Computed values

compound, symmetry, system, theory, theoretical smallest direct gap [eV], expt.
cubic SrHfO3, Pm-3m, -, GW (G0W0@LDA), 6.152, "SrHfO3 (Pnma): band gap 6.1 eV (film, spectroscopic ellipsometry)"
Hf₂ZrTiO₈, No. 25, at 4.5 gigapascals, PBEsol, 2.862, -
CaSrHf₂O₆, No. 123, at 2.5 gigapascals, PBEsol, 3.989, -
In₂GaAlN₄, No. 6, "(010)-plane biaxial strain: +3%, cell clamped out of plane", PBE0@PBE, 2.044, -